formula; space group; case; measured; theory; remark; result
ω-WB2; -; substitutional vanadium impurity at the tungsten site, 1-in-16 replacement; -; HISS; -; density of states within about 0.4 eV of the Fermi level 0.205 states/eV per atom
TaMo2CN2; #187; neutral molybdenum-site vacancy (V_Mo), supercell of 24 atoms; -; rev-vdW-DF2; -; density of states within about 0.4 eV of the Fermi level 0.304 states/eV per atom
TiCoSi; #189; substitutional manganese impurity at the silicon site (Mn_Si) (next to 6 Co and 3 Ti), 1-in-9 replacement; -; DFT-r2SCAN; -; "density of states within about 0.4 eV of the Fermi level 0.627 states/eV per atom; spin polarisation near the Fermi level 0.65 %; net spin moment of the cell 1.973 μB; largest spin moment on one atom 2.733 μB"
Ca2Cu3ZnGe4; #115; neutral copper-site vacancy (V_Cu) (4-fold site), supercell of 30 atoms; -; BEEF-vdW; -; density of states within about 0.4 eV of the Fermi level 0.357 states/eV per atom
ZrAgAl; #157; neutral silver-site vacancy (V_Ag) (next to 6 Al and 3 Zr), supercell of 27 atoms; -; DFT-HSE06; -; density of states within about 0.4 eV of the Fermi level 0.396 states/eV per atom
Mg5GaSn; #123; substitutional mercury impurity at the gallium site (Hg_Ga), 1-in-8 replacement; -; optB88-vdW; doubtful; density of states within about 0.4 eV of the Fermi level 0.285 states/eV per atom
MgPt6Pd; #225; neutral palladium-site vacancy (V_Pd), supercell of 32 atoms; -; SG4; -; density of states within about 0.4 eV of the Fermi level 1.009 states/eV per atom
MoP; #156; substitutional hafnium impurity at the molybdenum site (Hf_Mo), 1-in-18 replacement; -; DFT-r2SCAN; -; density of states within about 0.4 eV of the Fermi level 0.410 states/eV per atom
HfNb3C4; #65; substitutional titanium impurity at the niobium site (Ti_Nb) (site 1 of 2), 1-in-12 replacement; -; DFT-PBEsol; -; density of states within about 0.4 eV of the Fermi level 0.326 states/eV per atom
SrAl12; C2/m; -; -; DFT-PBEsol; -; density of states within about 0.4 eV of the Fermi level 0.423 states/eV per atom
Ti3Pd5; #123; substitutional cadmium impurity at the titanium site (Cd_Ti) (next to 9 Pd and 5 Ti), doped with 8.33% cadmium; -; EV93; -; density of states within about 0.4 eV of the Fermi level 0.692 states/eV per atom
Sr2Au3Ga4Sb; #21; substitutional silicon impurity at the gallium site (Si_Ga) (site 2 of 3), 1-in-12 replacement; -; DFT-PBEsol; -; density of states within about 0.4 eV of the Fermi level 0.360 states/eV per atom
La2IrPt3Si4; P-4m2; -; -; DFT-PBEsol; -; density of states within about 0.4 eV of the Fermi level 0.485 states/eV per atom
Ti2PdZn; #216; substitutional manganese impurity at the titanium site (Mn_Ti) (next to 4 Pd and 4 Ti), 1-in-16 replacement; -; SOGGA; -; "density of states within about 0.4 eV of the Fermi level 0.884 states/eV per atom; spin polarisation near the Fermi level 58.76 %; net spin moment of the cell 19.08 μB; largest spin moment on one atom 3.472 μB"
HfGa2-type TiAl2; -; substitutional chromium impurity at the aluminum site (Cr_Al) (next to 8 Al and 4 Ti), 1-in-16 replacement; -; DFT-r2SCAN; -; density of states within about 0.4 eV of the Fermi level 0.482 states/eV per atom
Ag12AlSn3; P4/mmm; Au substituting for Ag (site 1 of 5), 8.33% Au; -; DFT (LDA); doubtful; density of states within about 0.4 eV of the Fermi level 0.285 states/eV per atom
NbVNi; Amm2; Ta substituting for V (site 1 of 3), 1 in 12; -; BEEF-vdW; -; density of states within about 0.4 eV of the Fermi level 1.166 states/eV per atom
CsCl-type RuAl; -; substitutional bismuth impurity at the ruthenium site (Bi_Ru), 1-in-16 replacement; -; DFT-r2SCAN; -; density of states within about 0.4 eV of the Fermi level 0.564 states/eV per atom
WV2O6; #136; -; ordered moment = 0.9 μB (for V, neutron powder diffraction); DFT-HSE06; -; "density of states within about 0.4 eV of the Fermi level 0.001 states/eV per atom; largest spin moment on one atom 1.627 μB"
NbTi2Si2C5; P3m1; B substituting for C (next to 3 Si and 1 Ti), 1 in 15; -; BEEF-vdW; -; density of states within about 0.4 eV of the Fermi level 0.284 states/eV per atom
RhPtPd6; P4/mmm; neutral Pd vacancy (next to 8 Pd and 4 Pt), 32-atom cell; -; DFT-HSE06; -; density of states within about 0.4 eV of the Fermi level 1.135 states/eV per atom
Hf2WTiO8; #6; substitutional nitrogen impurity at the oxygen site (N_O) (site 6 of 8), 1-in-16 replacement; -; BEEF-vdW; -; "density of states within about 0.4 eV of the Fermi level 0.379 states/eV per atom; spin polarisation near the Fermi level 28.01 %; net spin moment of the cell 1.013 μB; largest spin moment on one atom 0.316 μB"
Au8Ag3; #12; -; -; DFT-r2SCAN; -; density of states within about 0.4 eV of the Fermi level 0.264 states/eV per atom
Y8CTe3S3; #166; substitutional phosphorus impurity at the sulfur site (P_S), 1-in-6 replacement; -; DFT-PBEsol; -; density of states within about 0.4 eV of the Fermi level 0.465 states/eV per atom